Computed values

InSc2AlSb4 (R3m), on the lattice of InGa2AlSb4
functional: AM05
calculated electronic band gap: 0.58 eV

alpha-O5V2 (#59), +4.5% strain applied along the [010] axis
functional: PBE0
calculated direct band gap: 4.412 eV
experimental value: unstrained O5V2 (Pmmn): smallest direct gap 2.3 eV (powder, diffuse reflectance)

ordered Ba0.25Ca0.75O (#221)
functional: PET-OMAD-S (machine-learned potential)
cell volume per atom: 15.9 A^3/atom

2H-Se2W, (0001)-plane biaxial strain: +2.25%, cell clamped out of plane
functional: r²SCAN+D3(BJ)
⟨dNN⟩: 2.547 Å
d_min(Se–first shell): 2.547 Å
longest Se bond length in the first coordination shell: 2.547 Å

AsCdGaS (#160), -2% biaxial strain parallel to (0001)
functional: evGW0@PBEsol
calculated direct band gap: 1.432 eV

A15 Fe (Pm-3n)
functional: MACE-MPA-0 (machine-learned potential)
cell volume per atom: 11.6 A^3/atom
experimental value: Fe (Im-3m): volume 11.78 Å³/atom (298 K, diffraction)

Ga2MgSb4Si (#121)
functional: DFT (PBEsol)
remark: doubtful: the gap is so narrow that the bands may be inverted
me*: 0.03 m0

Au2CaSSiTe3 (#8)
functional: r²SCAN+D3(BJ)-ATM
orientationally averaged effective hole mass (harmonic average): 0.309 m0

S5SeSr6 (#12)
functional: DFT (LDA)
remark: doubtful: it includes the strain energy of another functional's geometry
formation energy per atom: -2.27 eV per atom

In4GaN4Sb (R3m)
functional: DFT (PBEsol)
formation energy per atom: 0.01 eV per atom

Ta2NbAsP2 (Amm2)
functional: rev-vdW-DF2
calculated electronic band gap: 0.00 eV

Y3PdIn2Al3 (P-62m)
functional: DFT (PBEsol)
N(E) within ~0.2 eV of EF: 0.307 states/eV per atom
Hill shear modulus: 56.97 GPa
VRH Young's modulus: 139.9 GPa
C11: 144.8 GPa
C12: 48.86 GPa
C13: 59.11 GPa

LiCa2Mg3Au6 (Cmmm)
functional: HSE03
remark: doubtful: the cell and its end members may not have kept one structure
mixing energy relative to CaMgAu2 and LiMgAu2 in the P4/mmm structure: 19.16 meV/atom

Y5Si2O12 (C2/m)
functional: DFT (r2SCAN)
formation energy per atom: -3.48 eV per atom

HfO3Sr (#63), (001)-plane biaxial strain: +2%, cell clamped out of plane
functional: DFT (r2SCAN)
remark: without LO-TO splitting
ω_max(Γ): 789 cm-1

AlAs2In2P (#8)
functional: DFT (r2SCAN)
⟨dNN⟩ (P site, 4-fold coordination): 2.512 Å